Calculated properties

formula  space group  theory  result  experiment
LiBaB9O15  R-3c  HSE  a 11.051 Å; c-axis lattice parameter 17.084 Å  a = 10.964, c = 17.033 Å (293 K, diffraction)
USi2  I41/amd  revTPSS  a 3.862 Å; c-axis lattice parameter 14.059 Å  a = 3.98 Å (X-ray diffraction)
chalcopyrite LiInTe2  I-42d  r²SCAN  a 6.524 Å; c-axis lattice parameter 12.674 Å  a = 6.419, c = 12.486 Å (tetragonal)
monoclinic Pb2VO2(SeO3)2Cl  P21  r2SCAN+rVV10  a 8.291 Å; b-axis lattice constant 5.270 Å; c-axis lattice parameter 10.634 Å; angle between the a and c axes 111.68 deg  a = 8.333, b = 5.317, c = 10.71 Å (single crystal, 293 K, single-crystal X-ray diffraction, on the paper's own axes)
zircon-type YbVO4  -  r2SCANh  a 7.025 Å; c-axis lattice parameter 6.220 Å  a = 7.043, c = 6.247 Å
Cu2ZnSnSe4  I-42m  PBE+D3  a 5.680 Å; c-axis lattice parameter 11.360 Å  a = 5.688, c = 11.338 Å (diffraction)
rhombohedral CsIO3  R3m  r2SCANh  a 6.628 Å; c-axis lattice parameter 8.086 Å  a = 6.605, c = 8.087 Å (296 K, diffraction)
cubic USi3  Pm-3m  RPBE  a 4.044 Å  a = 4.04 Å (AuCu3 type, given as U-U distance)